[r2SCAN, against HSE06's band edges] tetragonal thulium vanadate [I4₁/a, #88], Si incorporated on the vanadium sublattice (remark: 4f levels left out): defect's deepest level, from the nearer band edge = 1.21 eV, defect's acceptor level, above the valence-band top = 1.21 eV, defect's classical barrier to capture = 0.89 eV
[r2SCAN+rVV10] tetragonal HfNbS [P4/nmm, #129], (0 0 1)-oriented surface: surface energy = 0.40 J/m²
[HSE06, with the vacuum from r2SCAN+rVV10] β-gallium oxide [C2/m, #12], (1 0 0)-oriented surface: ionisation energy by HSE06 at the most stable face = 8.06 eV, electron affinity by HSE06 = 3.82 eV; vs observed: electron affinity = 4 eV (single crystal, (100) face, photoemission spectroscopy)
[r²SCAN] rhombohedral Hf₄CS [R3m, #160]: formation energy = -0.96 eV per atom
[r2SCAN+U] NaBa2MoO6 [Fm-3m]: volume = 14.6 Å³ per atom
[the study of a defect (r2SCAN+rVV10, against HSE06's band edges)] cubic potassium antimonide, H in an interstitial position: defect's formation energy in mid-gap, under the growth that favours it = 1.06 eV
[r2SCAN+rVV10] vacancy-ordered double perovskite K2TiCl6 [Fm-3m]: theoretical least direct gap = 2.36 eV
[RPBE] monoclinic Ba₂Pd₂In [C2/c, #15], compare: mixture: band gap in RPBE = 0.00 eV
[VASP (PBEsol, Makov-Payne)] Al₄₄Ga₄N₄₈ doped with selenium: (+/−) depth = -0.101 eV, optical ionisation energy = 0.812 eV
[HSE (33% exact exchange) defect energies in mass action] GaAs, doped with 10^20.1 cm⁻³ Be, grown at 900 °C with anion share 0.56: log10 of the holes per cm³ = 20.09, log10 of the solubility per cm³ = 20.22, supersaturation = -0.0529 eV
[r2SCAN+rVV10] monoclinic InTiSBr₅ [P2₁, #4]: volume = 28.6 Å³ per atom
[r2SCAN+rVV10] cubic Hf₂TiRe [Fm-3m, #225]: largest atomic moment = 1.31 μB, magnetisation = 0.35 T, size of the spin polarisation at Fermi level = 43 %, lead of parallel spins over the best other order = 93 meV per magnetic atom